Computed values

cubic SrF2 in Fm-3m | r2SCAN meta-GGA | TO phonon wavenumber at the Brillouin zone centre 221 1/cm; vs measured: zone-centre TO phonon = 213 cm⁻¹ (300 K)
Ag1 Bi1 P2 Se6 in R$\bar{3}$ | rVV10 | E$_f$ -0.15 eV/atom
Ca5(BO3)3F in Cm, on the r2SCAN structure | GLLB-SC | calculated direct band gap 8.24 eV
β-iron monoselenide in P4/nmm | rev-vdW-DF2 | v$_L$ 3.22 km/s | v$_T$ 1.98 km/s | Debye temperature T$_D$ 229 K; vs measured: Debye temperature = 200 K (roughly, from the speeds of sound, on a single crystal)
wurtzite GaN in P63mc | DFT (PBE) (remark: the highest polar mode's) | TO phonon wavenumber at the Brillouin zone centre 525 1/cm; vs measured: zone-centre TO phonon = 532 cm⁻¹ (wurtzite, 298 K, A1, Raman)
C14 Laves phase HfMn$_2$ | optB86b-vdW | Hf spin moment 0.08 μ_B | Mn spin moment 0.96 μ_B
1T-stannic sulfide | r²SCAN+D3 | shear modulus (isotropic average) 22.7 GPa | effective isotropic Young modulus Y 56.3 GPa | aggregate Poisson's ratio 0.237 | elastic tensor component C$_{11}$ 136 GPa | elastic tensor component C$_{12}$ 35.4 GPa | elastic tensor component C$_{13}$ 10.9 GPa
Cd1 Eu1 Ge1 S4 in Ama2 | r²SCAN0 | mean atomic volume 24.4 Å3/atom
zirconium dodecaboride (ZrB$_{12}$) in Fm$\bar{3}$m | revPBE+D3 | elastic tensor component C$_{33}$ 455 GPa | elastic tensor component C$_{44}$ 270 GPa | elastic tensor component C$_{66}$ 270 GPa; vs measured: C44 = 265 GPa (low-temperature measurement)
GdFe3(BO3)4 in R32, on the r2SCAN+U structure | r²SCAN with its own U and V | Gd spin moment 6.90 μ_B
C14 TiCr$_2$ in P6$_3$/mmc | r²SCAN+rVV10 | shear modulus (isotropic average) 75.8 GPa | effective isotropic Young modulus Y 204 GPa | aggregate Poisson's ratio 0.343 | elastic tensor component C$_{11}$ 340 GPa | elastic tensor component C$_{12}$ 152 GPa | elastic tensor component C$_{13}$ 161 GPa
LiEuPSe4 in Ama2 | r2SCAN meta-GGA | a-axis length 9.789 Å | b lattice parameter 9.900 Å | c-axis length 7.430 Å; vs measured: a = 10.559, b = 10.415, c = 6.492 Å (crystal structure refinement, on the paper's own axes)
Ba2TbNbO6 in I4/m | HSE06+D3 (remark: 4f levels left out) | calculated direct band gap 4.74 eV
orthorhombic Ag$_8$SnSe$_6$ | BLYP (remark: it relaxed far from the starting structure) | a-axis length 8.135 Å | b lattice parameter 8.249 Å | c-axis length 12.064 Å; vs measured: a = 11.07 Å (β', 298 K, on the paper's own axes)
CdI2-type germanium(II) iodide in P$\bar{3}$m1 | LAK | E$_f$ -0.24 eV/atom; vs measured: formation enthalpy = -88.002 kJ/mol (298 K)
double perovskite Sr$_2$InNbO$_6$ in P2$_1$/c | HSE06+D3 | E$_f$ -2.80 eV/atom